DFT results

cubic Nb3Sn (space group #221) | DFT-LDA | density of electronic states g(E) within roughly 0.2 eV on either side of the Fermi level: 0.996 states/eV per atom
B2 VMn, shear strain of +1.8% between the [001] and [110] directions | DFT (PBE) (remark: doubtful) | density of electronic states g(E) within roughly 0.2 eV on either side of the Fermi level: 0.362 states/eV per atom
rhombohedral FePtNi2 (space group #166) | r2SCAN+rVV10 | density of electronic states g(E) within roughly 0.2 eV on either side of the Fermi level: 0.973 states/eV per atom | mean Fermi speed: 3.521 10⁵ m/s | spin polarization around the Fermi energy: -69.18 % | maximum local spin moment: 2.989 μ_B
Mg2AgSn2 (space group I41/amd), on the lattice of Li2AgSn2 | DFT (PBE) | density of electronic states g(E) within roughly 0.2 eV on either side of the Fermi level: 0.391 states/eV per atom
tetragonal Ba2AsTaO6 (space group #123) | LAK | density of electronic states g(E) within roughly 0.2 eV on either side of the Fermi level: 0.048 states/eV per atom
hcp Hf | r2SCAN meta-GGA | density of electronic states g(E) within roughly 0.2 eV on either side of the Fermi level: 0.669 states/eV per atom
orthorhombic ZrMoPBr (space group #25), lattice fixed to that of ZrMoPI | PBE+D3(BJ) | density of electronic states g(E) within roughly 0.2 eV on either side of the Fermi level: 0.370 states/eV per atom | mean Fermi speed: 4.044 10⁵ m/s
orthorhombic NaLiTa2S6 (space group #65) | DFT-LDA | density of electronic states g(E) within roughly 0.2 eV on either side of the Fermi level: 0.215 states/eV per atom
monoclinic ZrTa2NbN4 (space group #10) | r2SCAN+rVV10 | density of electronic states g(E) within roughly 0.2 eV on either side of the Fermi level: 0.380 states/eV per atom
hexagonal HfVN2 (space group #187), +2.4% (0001) biaxial strain, out-of-plane dimension fixed | r2SCAN meta-GGA | density of electronic states g(E) within roughly 0.2 eV on either side of the Fermi level: 0.551 states/eV per atom | mean Fermi speed: 2.981 10⁵ m/s | strain energy per atom: 22.94 meV atom⁻¹ | direction-averaged in-plane stress σip (positive for tension): 14.73 GPa
face-centered cubic Ru | DFT (PBEsol) | density of electronic states g(E) within roughly 0.2 eV on either side of the Fermi level: 1.036 states/eV per atom | mean Fermi speed: 6.998 10⁵ m/s | G_VRH: 206.7 GPa | Young's modulus (Voigt–Reuss–Hill average): 517.8 GPa | C11: 529.5 GPa | C12: 257.8 GPa; vs measured: Ru (P63/mmc): shear modulus = 190.9 GPa (single crystal, 295 K); Ru (hcp, P63/mmc): Young's modulus = 413.8 GPa
hexagonal InSn (space group #194) | DFT (PBE) (remark: doubtful: the k-mesh, or the interpolation on it, may be too coarse) | density of electronic states g(E) within roughly 0.2 eV on either side of the Fermi level: 0.546 states/eV per atom | mean Fermi speed: 10.82 10⁵ m/s
monoclinic Ti3MoSi3Ge (space group #6), biaxially strained by +1.5% in the (001) plane | DFT (PBEsol) | density of electronic states g(E) within roughly 0.2 eV on either side of the Fermi level: 0.663 states/eV per atom
tetragonal Ba2ZrNbO6 (space group #123), uniaxial [100] strain of +1% | DFT (PBE) | density of electronic states g(E) within roughly 0.2 eV on either side of the Fermi level: 0.234 states/eV per atom | strain energy per atom: 1.116 meV atom⁻¹ | σ_uniaxial (tensile > 0): 2.400 GPa
AuSb4 (space group Ccce) | revPBE+D3(BJ) (remark: doubtful) | density of electronic states g(E) within roughly 0.2 eV on either side of the Fermi level: 0.456 states/eV per atom
orthorhombic KAlSTe (space group #25) | DFT (PBEsol) | density of electronic states g(E) within roughly 0.2 eV on either side of the Fermi level: 0.040 states/eV per atom
orthorhombic Fe2PtNi (space group #47), biaxially strained by +4.5% in the (010) plane | DFT-LDA | density of electronic states g(E) within roughly 0.2 eV on either side of the Fermi level: 0.833 states/eV per atom | mean Fermi speed: 3.123 10⁵ m/s | spin polarization around the Fermi energy: -61.40 % | maximum local spin moment: 2.727 μ_B
orthorhombic ZnB4Sn (space group #47) | optB88-vdW | density of electronic states g(E) within roughly 0.2 eV on either side of the Fermi level: 0.253 states/eV per atom
NbMo2 (space group P-3m1) | rSCAN | density of electronic states g(E) within roughly 0.2 eV on either side of the Fermi level: 0.504 states/eV per atom
PtPb (space group P63/mmc) | DFT (PBEsol) | density of electronic states g(E) within roughly 0.2 eV on either side of the Fermi level: 0.487 states/eV per atom | mean Fermi speed: 7.936 10⁵ m/s | isotropically averaged Drude plasma energy: 6.707 eV | Drude ħω_p (ab-plane component): 7.293 eV | Drude ħω_p (c-axis component): 5.348 eV | mean ρ0 × λ over crystal directions: 9.964 10⁻¹⁶ Ω m²
HgMgSeTe (space group P4/mmm) | r2SCAN meta-GGA | density of electronic states g(E) within roughly 0.2 eV on either side of the Fermi level: 0.234 states/eV per atom | mean Fermi speed: 7.687 10⁵ m/s
tetragonal MoTiTe4 (space group #123), biaxially strained by -0.75% in the (001) plane | WC | density of electronic states g(E) within roughly 0.2 eV on either side of the Fermi level: 1.141 states/eV per atom | spin polarization around the Fermi energy: 1.56 % | maximum local spin moment: 1.225 μ_B
cubic Mn3NiN (space group #221) | RPBE | density of electronic states g(E) within roughly 0.2 eV on either side of the Fermi level: 0.728 states/eV per atom | spin polarization around the Fermi energy: 23.74 % | maximum local spin moment: 2.933 μ_B
gamma-TiAl (space group P4/mmm) | WC | density of electronic states g(E) within roughly 0.2 eV on either side of the Fermi level: 0.902 states/eV per atom | mean Fermi speed: 3.682 10⁵ m/s
Fe4Ni (space group Fmmm), +1% biaxial strain in the (001) plane | WC | density of electronic states g(E) within roughly 0.2 eV on either side of the Fermi level: 1.037 states/eV per atom | spin polarization around the Fermi energy: -0.97 % | maximum local spin moment: 2.474 μ_B
monoclinic ordered NiSi0.25Ge0.75 (space group #6), uniaxial [001] strain of +1% | AM05 | density of electronic states g(E) within roughly 0.2 eV on either side of the Fermi level: 0.305 states/eV per atom
hexagonal ZrMoN2 (space group #187), biaxially strained by +1% in the (0001) plane | DFT-LDA | density of electronic states g(E) within roughly 0.2 eV on either side of the Fermi level: 0.274 states/eV per atom | mean Fermi speed: 2.397 10⁵ m/s
orthorhombic Sc3NiC4 (space group #71) | DFT (PBE) | density of electronic states g(E) within roughly 0.2 eV on either side of the Fermi level: 0.288 states/eV per atom
hexagonal Lu2Sc2Si3 (space group #187) | WC | density of electronic states g(E) within roughly 0.2 eV on either side of the Fermi level: 0.722 states/eV per atom
rutile VO2 (space group P42/mnm), +1% uniaxial strain along [100] | DFT-LDA | density of electronic states g(E) within roughly 0.2 eV on either side of the Fermi level: 0.676 states/eV per atom | spin polarization around the Fermi energy: 43.34 % | maximum local spin moment: 0.835 μ_B
orthorhombic GdFePt (space group #74) | DFT (PBE) | density of electronic states g(E) within roughly 0.2 eV on either side of the Fermi level: 0.848 states/eV per atom | spin polarization around the Fermi energy: -50.33 % | maximum local spin moment: 6.654 μ_B
CdGeP2 (space group R3m) | r2SCAN+D3(BJ) | density of electronic states g(E) within roughly 0.2 eV on either side of the Fermi level: 0.214 states/eV per atom